At the r2SCAN meta-GGA level, rhombohedral Pt6PdCa3B2 (#166) shows an E_f of -0.89 eV per atom.

According to r2SCAN meta-GGA, Dion–Jacobson phase Nb3Sr2CsO10 has a volume of 15.0 Å³ per atom. Experiment gives Nb3Sr2CsO10 (P4/mmm) a volume of 14.71 Å³/atom (diffraction).

According to r2SCAN meta-GGA, BaSb(PO4)2 (P-3) has a number of electrons in occupied 5p states per Ba atom of 6.0, an occupied Ba 5p band centre relative to the VBM of -12.45 eV, a number of electrons in occupied 5s states per Sb atom of 1.3, an occupied Sb 5s band centre relative to the VBM of -7.68 eV, a number of electrons in occupied 5p states per Sb atom of 1.2 and an occupied Sb 5p band centre relative to the VBM of -7.92 eV.

According to r2SCAN meta-GGA, orthorhombic YSrBaSbO6 (#16) has an avg. Bader charge (Ba) of 1.58 e, an avg. Bader charge (Sr) of 1.64 e, an avg. Bader charge (Y) of 2.22 e, an avg. Bader charge (Sb) of 3.06 e and an avg. Bader charge (O) of -1.41 e.